Calculated properties

When NdNaSe2 [R-3m, rhombohedral] is calculated with PET-OMat-S (machine-learned potential), the mean atomic volume is 28 Å^3/atom. When Zr2SSeTe2 [P3m1, trigonal] is calculated with HSE06+D3(BJ), the mean atomic volume is 25 Å^3/atom. When GeO2 [Ama2, orthorhombic] is calculated with PET-OMAD-S (machine-learned potential), the mean atomic volume is 16 Å^3/atom. In the lab, GeO2 (P42/mnm) shows a volume of 9.23 Å³/atom (diffraction). When InTlThF6 [P-6, hexagonal] (+1.5% biaxial strain parallel to (0001)) is calculated with r2SCAN, the mean atomic volume is 18 Å^3/atom.